According to r2SCANh, AlB (#194) has a volume per atom of 10.6 Å^3/atom.
According to PBEsol+DMFT at 600 K with a fixed double counting, paramagnetic, C14 Laves phase ScTc2 (#194) (double counting: fixed, kelvin: 600) has a gap in the paramagnetic DMFT spectral function of 0.0 eV, a m*/m_band (DMFT) of 1.1, a Sommerfeld constant per formula unit calculated within DMFT of 10.2 mJ/(mol K²), a maximum persistent local magnetic moment along one axis in the paramagnetic state (DMFT) of 0.2 Bohr magnetons and a largest single-axis instantaneous local moment from dynamical mean-field theory of 1.75 Bohr magnetons. Experiment gives ScTc2 (P63/mmc) a band gap of 0 eV (a metal, no gap).
According to DFT (PBEsol), LaRuN2 (P4/mmm) has a calculated density of 8.17 g/cm3 and a N(EF) of 0.49 per eV per atom.
According to r2SCAN, of the electrons alone, at long wavelengths, MoO3·H2O (P-1) has a birefringence δ of 0.272 and an optical index n of 1.869.
According to r2SCAN+rVV10, Rb2HfPdAs2 (P-4m2) has a calculated density of 6.33 g/cm3 and a cohesive energy (E_coh) of 3.93 eV per atom.
According to DFT (PBE), yttrium monotelluride (YTe) (#194) has a volume per atom of 29.7 Å^3/atom. As measured, YTe (Fm-3m) has a volume of 28.57 Å³/atom (diffraction).
At the r2SCAN meta-GGA level, LuAlCO (#156) shows a proportion of κL due to wave-like phonon tunnelling at 300 K (Boltzmann equation, r2SCAN) of 1 %, a max/min LTC anisotropy at 300 K (DFT-r2SCAN + BTE) of 1.44, a lowest directional κL at 300 K (r2SCAN, phonon BTE) of 15.55 W m-1 K-1, a r2SCAN BTE mode-averaged phonon linewidth normalized by frequency at 300 K of 1.1 %, a maximum directional lattice thermal conductivity at 300 K from the Boltzmann transport equation with r2SCAN of 22.38 W m-1 K-1 and a r2SCAN BTE mean free path Λ50 at 50% thermal conductivity accumulation at 300 K of 90.9 nm.
According to PET-MAD, harmonic (on a structure that the potential relaxed and DFT didn't), LaPt4Bi (F-43m) has a lowest zone-center optical phonon frequency (MLIP, imaginary shown as negative) of -28 cm^-1, a ML-potential frequency of the top Gamma-point phonon excluding the LO shift of 188 cm^-1, a minimum phonon frequency over cell-doubling q-points with a machine-learned interatomic potential (negative values denote imaginary frequencies) of -31 cm^-1, a largest imaginary phonon frequency from a machine-learning potential (given as negative, 0 if none) of -31 cm^-1 and a MLIP maximum phonon frequency of 188 cm^-1.
At the r2SCAN meta-GGA level, marcasite-type osmium diphosphide (#58) shows a magnetization M of 0.00 Bohr magnetons per atom.
At the r2SCAN meta-GGA level, ScSn4 (#65) shows a volume per atom of 25.4 Å^3/atom.
At the DFT (PBEsol) level, ScTi2N3 (I4/mmm) shows a square-wire resistivity ρ (w = 8 nm, T = 300 K) of 30.0 micro-ohm cm.
At the r2SCAN meta-GGA level, caesium hydroxide (CsOH) (#62) shows an E_f of -1.41 eV per atom. Experiment gives CsOH (Cmcm) a formation enthalpy of -406.7 kJ/mol (298 K).